We ran HSE on Pa2CI2 (space group P-3m1) and found that its calculated band gap is 0.00 eV.

We ran HSE on lithium orthotantalate (Li3TaO4) (space group I4/mmm) and found that its calculated band gap is 3.07 eV. In experiments on Li3TaO4 (alloy, Fm-3m), the band gap is 4.65 eV.

We ran r2SCAN+rVV10 on AgTcBr5 (space group C2/c) and found that its calculated band gap is 0.82 eV.

When K3La2ScSe6 (space group C2/m) is calculated with HSE, the calculated band gap is 2.76 eV.

We ran HSE on niobium dioxide chloride (NbO2Cl) (space group Pnma) and found that its calculated band gap is 3.45 eV.

We ran r2SCAN+rVV10 on RbNbSBr4 (space group C2) and found that its calculated band gap is 1.87 eV.

We ran HSE on copper(II) hexafluorotitanate (CuTiF6) (space group P-1) and found that its calculated band gap is 4.52 eV.

We ran GW (G0W0 from r2SCAN) on α-lanthanum metaborate and found that its calculated band gap is 8.83 eV.